Calculated properties

Zr2VSSe5 (P3m1); sX-LDA; largest spin moment on one atom 2.165 μB
CoMnF6 (R-3); DFT-PBEsol; largest spin moment on one atom 2.883 μB
FePd4 (I4/m), UUD spin structure; DFT (LDA); largest spin moment on one atom 3.225 μB; energy relative to the parallel start 51.39 meV per Fe atom
Mn3O (P6322); DFT-HSE06 (remark: not the ground state); largest spin moment on one atom 3.371 μB
CrSI (Pmmn); HSE12; largest spin moment on one atom 3.096 μB
Y6IrO12 (R-3), under uniaxial strain of +3% in the [0001] direction; DFT-HSE06; largest spin moment on one atom 1.758 μB
Fe7Pb7F34 (C2/m); LDA+U (remark: not the ground state); largest spin moment on one atom 4.256 μB
Ca3FeRuSe8 (R3m); DFT-HSE06; largest spin moment on one atom 3.484 μB
Ti2SiCrC4 (P3m1); DFT-HSE06; largest spin moment on one atom 2.446 μB
VSn4 (I-42m); rMS-RPBEl (remark: doubtful); largest spin moment on one atom 1.793 μB
BaNiO2 (P3121); PBEsol+SOC; largest spin moment on one atom 1.417 μB; largest orbital moment on one atom, in size 0.127 μB
Fe2TlTe3 (Cmcm), 90° spin-spiral state; DFT-HSE06; largest spin moment on one atom 3.011 μB
NiTa2Cl12 (P-1), under uniaxial strain of -1.2% in the [100] direction; DFT (LDA); largest spin moment on one atom 1.346 μB
calcite-type ferric borate (R-3c), under uniaxial strain of -2% in the [0001] direction; r²SCAN+rVV10; largest spin moment on one atom 4.105 μB; vs lab value: unstrained FeBO3 (R-3c): ordered moment = 4.7 μB (for Fe, at 77 K)
Ag2Co2TeO6 (C2/m); DFT-HSE06; largest spin moment on one atom 2.709 μB
Zn2CrS4 (Fmm2); DFT-HSE06; largest spin moment on one atom 2.226 μB